K$_{2}$VSbSe$_{2}$S$_{3}$ (No. 6); r2SCAN+rVV10; energy of formation -1.0 eV per atom
PbBi14TcAs8S12 (Cm); r2SCAN+rVV10; theoretical band gap 0.7 eV
ScHfNb2C4 (P2/m); DFT (r2SCAN); bulk modulus 259 GPa
Tl$_{2}$TiF$_{6}$ (No. 166); hybrid DFT (HSE06); volume 18 Å³ per atom
MnAuB (No. 63), (170) facet; DFT (r2SCAN); surface energy 1.4 J/m²
Cs$_{2}$InGaSe$_{4}$ (No. 5), (010) facet; DFT (r2SCAN); surface energy 0.1 J/m²
Hg2GeSiP4 (I-4); DFT (r2SCAN); energy of formation -0.1 eV per atom
yttrium tungstate (Y$_{2}$W$_{3}$O$_{12}$) (No. 198); DFT (r2SCAN); shear modulus 17 GPa; Young's modulus 44 GPa
indium monochloride (InCl) (No. 63); r2SCAN+rVV10; volume 28 Å³ per atom [lab value: InCl (P213): volume = 29.56 Å³/atom (diffraction)]
FeGa(AsO4)2 (I-4); r2SCAN+U; largest atomic moment 3.84 μB; magnetisation 0.00 T; lead of parallel spins over the best other order -4 meV per magnetic atom
ordered Ga$_{0.5}$Al$_{1.5}$O$_{3}$ (No. 146); HSEsol; energy of formation -3.0 eV per atom
VCrFeCo$_{3}$ (No. 156); DFT (r2SCAN); bulk modulus 192 GPa
Hf2BP (P63/mmc); DFT (r2SCAN); density 10.27 g/cm³; energy above competing phases 122 meV/atom; cohesive energy 6.64 eV/atom; states at Fermi level 0.25 per eV per atom
Cu$_{3}$Te$_{2}$ (No. 11); DFT (r2SCAN); energy of formation -0.1 eV per atom
Ru$_{8}$CuAl (No. 10); DFT (r2SCAN); shear modulus 161 GPa; Young's modulus 405 GPa
NaY$_{7}$Ag$_{2}$Si$_{6}$As$_{4}$ (No. 8); DFT (r2SCAN); volume 22 Å³ per atom
vanadia (V$_{2}$O$_{5}$) (No. 62); DFT (r2SCAN); energy of formation -2.4 eV per atom [lab value: V2O5 (Pmmn): formation enthalpy = -373 kcal/mol, or -2.31 eV/atom (298 K)]
Er$_{4}$Ir$_{3}$Pt$_{9}$ (No. 221); DFT (r2SCAN); shear modulus 97 GPa; Young's modulus 251 GPa
arsenenic acid (HAsO$_{3}$) (No. 15); hybrid DFT (HSE06); theoretical band gap 4.7 eV
wurtzite GaSb (P63mc), (10-10) surface; r2SCAN+rVV10; surface energy 0.6 J/m²
Rb$_{3}$Ca$_{2}$SbO$_{6}$ (No. 12), element: Ca; r2SCAN, initial state alone; mean initial-state estimate of the Ca 2p3/2 binding energy 341.17 eV; range of the initial-state estimates of Ca 2p3/2 over the sites 0.00 eV
BiReO$_{4}$ (No. 15); DFT (r2SCAN); net moment 0.0 μB per atom
Cs$_{4}$HfO$_{4}$ (No. 72); r2SCAN+rVV10; net moment 0.0 μB per atom
Li$_{4}$Cd$_{3}$Ga (No. 115); r2SCAN+rVV10; net moment 0.0 μB per atom
Sc$_{4}$MgCu$_{3}$ (No. 229), (211) facet; DFT (r2SCAN); surface energy 1.3 J/m²
Cs2AgVTeS3 (Cc); DFT (r2SCAN); volume 34 Å³ per atom
Sr$_{4}$Nd$_{4}$Ga$_{3}$AlO$_{16}$ (No. 5); rev-vdW-DF2 (remark: 4f moments left out); net moment 0.0 μB per atom
EuGe$_{15}$SiTe$_{31}$ (No. 1); r2SCAN+rVV10; theoretical band gap 0.1 eV
polonium(IV) oxide (PoO$_{2}$) (No. 61); DFT (r2SCAN); bulk modulus 70 GPa
lithium dimolybdate (Li$_{2}$Mo$_{2}$O$_{7}$) (No. 2); r2SCAN+rVV10; theoretical band gap 3.0 eV
Ti$_{3}$Re$_{4}$Si (No. 229); DFT (r2SCAN); volume 14 Å³ per atom
SrCo$_{7}$F$_{16}$ (No. 1); r2SCAN+U (remark: the magnetic order is undecided); largest atomic moment 2.66 μB; magnetisation 0.12 T; lead of parallel spins over the best other order -11.6 meV per magnetic atom